Simulation summary

With r²SCAN with spin-orbit coupling, we obtain for K$_{2}$BaCdAs$_{2}$ (space group Pmc2$_{1}$, orthorhombic) a r²SCAN conduction-band-edge Rashba constant of 0.16 eV Å, a single-axis share of the spin texture at the conduction band minimum in r²SCAN of 88 %, a r²SCAN-calculated overall uniaxial share of spin polarisation at the conduction band edge of 87 % and a valley splitting Δ$_{v}$ of the valence band edge at the r²SCAN level of 0.000 meV.
Calculations on spinel cadmium aluminum oxide (temperature: 600, carriers: holes, doping: 19) with AMSET in r²SCAN with spin-orbit coupling yield an AMSET-predicted Seebeck coefficient α at n$_{h}$ = 10¹⁹ cm⁻³ and T = 600 K of 567 μV K⁻¹.
With DFT (r2SCAN), we obtain for antiperovskite La$_{3}$InN a ρ(300 K) for 8 nm × 8 nm wire from r2SCAN of 58.2 micro-ohm cm.
Calculations on Al$_{3}$BC (space group P6$_{3}$/mmc, hexagonal) with r²SCAN+rVV10 yield an electron effective mass m* of 0.27 mₑ.
Calculations on La(HCO2)3 (space group R3m) with r²SCAN+rVV10 yield a mass density of 3.33 g/cc, an energy above the lowest-energy combination of other phases of 112 meV atom⁻¹ and an atomization energy per atom of 5.55 eV/atom.
Calculations on tetraberyllium boride (Be$_{4}$B) (space group P$\bar{3}$m1, trigonal) with DFT (r2SCAN) yield an average volume per atom of 7.6 Å^3/atom. In experiments on Be4B (P4/nmm), the volume is 8.00 Å³/atom (diffraction).
Calculations on BaInPbH (space group P3m1, trigonal) with hybrid DFT (HSE06) yield an average volume per atom of 27.5 Å^3/atom.
Calculations on Sr$_{2}$PdCuH$_{6}$ (space group Fm$\bar{3}$m, cubic) with DFT (r2SCAN) yield a formation enthalpy of -0.47 eV/atom.
With r²SCAN's bands with HSE06's correction to the gap (with spin-orbit coupling), we obtain for Tl3NbSe4 (space group I-43m) (temperature: 600, doping: 21) a theoretical CBM − VBM energy difference with spin-orbit interaction (negative for overlap) of 2.36 eV.
With hybrid DFT (HSE06), we obtain for potassium calcium trichloride (KCaCl$_{3}$) (space group R3m, rhombohedral) an average volume per atom of 31.6 Å^3/atom.
Calculations on BaSrHfZrO6 (space group F-43m) with hybrid DFT (HSE06) yield a theoretical band gap E$_{g}$ of 5.01 eV.
With hybrid DFT (HSE06), we obtain for Cu3BO3 (space group R32) an average volume per atom of 12.0 Å^3/atom.